{"compound": "ScYLi2Se3S", "space_group": "Pm", "method": "r2SCAN", "atomic volume [Å^3/atom]": 21.2}
{"compound": "ZnSb2Se", "space_group": "R3m", "method": "HSE06+D3(BJ)", "atomic volume [Å^3/atom]": 27.1}
{"compound": "GaInAg2SSe3", "space_group": "P1", "method": "r2SCAN", "atomic volume [Å^3/atom]": 25.5}
{"compound": "ZnVSrF6", "space_group": "P312", "method": "r2SCAN+D3(BJ)", "atomic volume [Å^3/atom]": 14.3}
{"compound": "orthorhombic Cu2GeSe3", "system": "+1% biaxial strain in the (010) plane", "method": "HSE12s", "atomic volume [Å^3/atom]": 22.2, "experiment": "unstrained Cu2GeSe3 (Cc): volume 21.48 Å³/atom (293 K, diffraction)"}
{"compound": "Al4NPAs2", "space_group": "Amm2", "method": "PBEsol", "atomic volume [Å^3/atom]": 18.5}
{"compound": "Pb3SnO4", "space_group": "I4mm", "method": "HSE06", "atomic volume [Å^3/atom]": 21.0}
{"compound": "WSi3C4", "space_group": "Amm2", "system": "-3% biaxial strain in the (001) plane", "method": "GFN1-xTB (tight binding)", "atomic volume [Å^3/atom]": 11.6}